DFT results

According to HSE06, Al1 Ga1 N4 Sc2 [P4/mmm, No. 123] (-1.2% biaxial strain in the (001) plane) has a cell volume per atom of 10.1 Å3/atom.
According to TASK, strontium orthoplumbate (Sr<sub>2</sub>PbO<sub>4</sub>) [Cmce, No. 64] has a conduction-band effective mass of 0.74 m_e.
According to r2SCAN, Cd3 S2 Se4 Sn3 [P-3m1, No. 164] has a cell volume per atom of 24.1 Å3/atom.
At the r2SCAN level, dihafnium sulfide (Hf<sub>2</sub>S) [P6<sub>3</sub>/mmc, No. 194] (+1.2% uniaxial strain along [11-20]) shows a cell volume per atom of 19.5 Å3/atom.
According to r2SCAN, LaZrAs [P4/nmm] has a ρ<sub>0λ</sub> along c of 35.19 10⁻¹⁶ Ω m².
According to HSE06, H2 I4 K1 Rb1 [I222, No. 23] (remark: doubtful) has a directional harmonic mean hole mass ⟨1/m<sub>h</sub>*⟩⁻¹ of 0.845 m_e.
At the r2SCAN level, W2NbC2Si [Amm2] shows a cell volume per atom of 12.6 Å3/atom.
At the PBEsol level, Ti2TaSn [Cmcm] shows a density of states N(E) averaged over approximately E<sub>F</sub> ± 0.2 eV of 0.853 states/eV per atom, a Hill shear modulus of 64.19 GPa, a Young's modulus E in the Hill approximation of 168.0 GPa, a Poisson's ratio ν<sub>H</sub> in the Hill approximation of 0.309, an isotropic aggregate V<sub>P</sub> of 4.968 km s⁻¹ and an aggregate shear-wave velocity V<sub>S</sub> of 2.613 km s⁻¹.
At the PBEsol level, Ca1 Ge2 Te3 [Immm, No. 71] shows a theoretical density of 5.652 g/cm^3, a mean NN distance of 2.975 Å, a cell parameter a of 4.268 Å, a b of 6.031 Å, a c-axis lattice parameter of 12.97 Å and an avg. NN distance at the Ge site (6 neighbors) of 2.999 Å.
According to PBEsol, Ca1 La1 Se1 Te1 [R3m, No. 160] has a θ<sub>D</sub> from the mean sound velocity of 251.2 K.
According to PBEsol, Al1 Ba1 Li2 S4 [I222, No. 23] has a cell volume per atom of 21.6 Å3/atom.
According to HSE06, Ag1 Al1 Zr2 [P4/mmm, No. 123] has a frequency of the lowest Γ-point optical mode (negative values denote imaginary frequencies) of 112.7 cm-1.
According to r2SCAN, B3 N2 P1 [C222, No. 21] has a conduction-band effective mass of 0.36 m_e.
According to r2SCAN, PbCd3Se3S [Cm] has a computed energy band gap of 1.66 eV.
According to MACE-MPA-0 (machine-learned potential), Co9 Ta1 Ti2 [P-3m1, No. 164] (remark: doubtful: the cell and its end members may not have kept one structure) has an excess enthalpy over a mechanical mixture of Pm-3m TiCo<sub>3</sub> and Pm-3m TaCo<sub>3</sub> of -2.423 meV atom⁻¹.
At the LDA level, S4 V1 Zr1 [Cm, No. 8] shows a cell volume per atom of 18.0 Å3/atom.
According to HSE06, Ca1 Cl1 N1 Sr1 [P-6m2, No. 187] has a computed energy band gap of 3.34 eV.
At the r2SCAN level, chalcopyrite AgGaS2 [I-42d] (-4.5% biaxial strain in the (001) plane) shows a static dielectric constant κ of 9.0. Measurements on unstrained AgGaS2 (chalcopyrite, I-42d) find a static permittivity of 8.37.
According to LAK, Ni1 Pt1 [Pm-3m, No. 221] (on the lattice of NiAl) has a density of states N(E) averaged over approximately E<sub>F</sub> ± 0.2 eV of 0.783 states/eV per atom, an average Fermi velocity of 3.857 10⁵ m/s, a spin polarisation near the Fermi level of -76.37 % and a maximum local spin moment of 0.913 Bohr magnetons. In experiments on unstrained Ni0.5Pt0.5 (alloy, Fm-3m), the ordered moment is 0.28 μB (for Ni, magnetic diffuse neutron scattering).
According to PET-OMat-S (machine-learned potential), wurtzite BeTe [P63mc] (+0.75% biaxial strain in the (11-20) plane) has a ΔE vs. the undeformed cell of 0.981 meV atom⁻¹ and a direction-averaged in-plane stress σ<sub>ip</sub> (positive for tension) of 0.929 GPa.
According to r2SCAN, Al3 As1 P2 [Imm2, No. 44] has a frequency of the lowest Γ-point optical mode (negative values denote imaginary frequencies) of 119.9 cm-1, a directionally averaged lattice thermal conductivity κ<sub>L</sub> at 300 K of 52.33 W/(m K) and an isotropic average of the lattice thermal conductivity tensor at 300 K in the absence of isotopic disorder of 52.33 W/(m K).
At the PBEsol level, Ga6N5P [P31m] shows a cell volume per atom of 12.6 Å3/atom.
At the r2SCAN level, Cu3 Mo4 Pt1 [Fmm2, No. 42] shows a theoretical density of 11.38 g/cm^3, a mean NN distance of 2.622 Å, a cell parameter a of 5.279 Å, a b of 8.793 Å, a c-axis lattice parameter of 9.679 Å and an avg. NN distance at the Cu site (12 neighbors) of 2.705 Å.
At the MS-B86bl level, InBiS2 [P2/c] shows a cell volume per atom of 26.1 Å3/atom.